Calculated properties

## gamma-TiAl, under +3.6% shear between [001] and [110]
DFT-HSE06 results
remark: without LO-TO splitting
ω_max(Γ): 313 cm^-1

## Pb3Sn3S2Se4 [P-3m1]
PET-OMAD-S (machine-learned potential) results
remark: without LO-TO splitting
ω_max(Γ): 209 cm^-1

## NaAgYInI6 [R3], biaxial ε∥ = +1%, (0001) plane
DFT-r2SCAN results
remark: without LO-TO splitting
ω_max(Γ): 155 cm^-1

## CaFe2As2 [P-3m1]
DFT-r2SCAN results
remark: not the ground state; without LO-TO splitting
ω_max(Γ): 273 cm^-1

## HfTiSi [P4/nmm], +2.4% strain along [110], no Poisson relaxation
DFT-HSE06 results
remark: without LO-TO splitting
ω_max(Γ): 356 cm^-1

## B1 NaBr, under +1.12% shear between [110] and [001]
DFT-PBEsol results
remark: without LO-TO splitting
ω_max(Γ): 138 cm^-1
experiment: NaBr (Fm-3m): highest zone-centre phonon = 135 cm⁻¹ (film, far-infrared transmission)

## Ru2Ni [P-3m1]
PET-OMat-S (machine-learned potential) results
remark: without LO-TO splitting
ω_max(Γ): 240 cm^-1

## MgGa2Se4 [P-42m]
DFT-r2SCAN results
remark: without LO-TO splitting
ω_max(Γ): 298 cm^-1